DFT results

Ba2Sr2AsSbBr2 (P2/m) was studied in vdW-DF3-opt1, where its cell volume per atom equals 37 Å3/atom.

Within r²SCAN, Hg3S2Se (Immm) is found to have a cell volume per atom of 22 Å3/atom.

Within r2SCAN+rVV10, PtZnSi (F-43m, no. 216) is found to have a cell volume per atom of 16 Å3/atom.

ScGaAlN3 (P3m1, no. 156) (ε_biax = +0.75% in the (0001) plane) was studied in PET-MAD-S 1.6 (machine-learned potential), where its cell volume per atom equals 10 Å3/atom.

SrAuAs (P-6m2, no. 187) was studied in SevenNet-l3i5 (machine-learned potential), where its cell volume per atom equals 26 Å3/atom.

TiNbPt6 (P4/mmm, no. 123) was studied in PBEsol, where its cell volume per atom equals 15 Å3/atom.

Within PBEsol, Bi2Se3 (P21/m, no. 11) (ε_biax = -4.5% in the (100) plane) is found to have a cell volume per atom of 29 Å3/atom. When unstrained Bi2Se3 (R-3m) is measured, the volume is 28.38 Å³/atom (diffraction).

Within WC, NbRh2Zn (I4/mmm) is found to have a cell volume per atom of 14 Å3/atom.

Within PBEsol, ScNbO4 (P21/c) is found to have a cell volume per atom of 12 Å3/atom.

Within PET-OMat-S (machine-learned potential), Cu2SnS3 (Imm2, no. 44) is found to have a cell volume per atom of 20 Å3/atom. In experiments on Cu2SnS3 (Cc), the volume is 20.11 Å³/atom (diffraction).

In3Se2SF3 (R32, no. 155) was studied in r²SCAN, where its cell volume per atom equals 18 Å3/atom.

Sn5C (P3m1) was studied in PET-OMAD-S (machine-learned potential), where its cell volume per atom equals 28 Å3/atom.